Computed values

r²SCAN run on Ca₅Ag₂Ga in No. 140 finished: Ag–Ag nearest-neighbor distance = 2.76 Å, nearest-neighbour Ca–Ag distance = 3.15 Å, nearest-neighbour Ca–Ga distance = 3.32 Å
r²SCAN run on Sr₄Sn₄O₁₁ in No. 6 finished: C46 = 1.8 GPa
r²SCAN run on Zr₃O₃N₂ in No. 8 finished: VB1–VB2 splitting = 0.07 eV
r²SCAN run on MnPt₃ in No. 139 finished: max. atomic-sphere spin moment m_s = 4.02 Bohr magnetons [observed: MnPt3 (Pm-3m): ordered moment = 3.6 μB (for Mn, 77 K, neutron diffraction with magnetization)]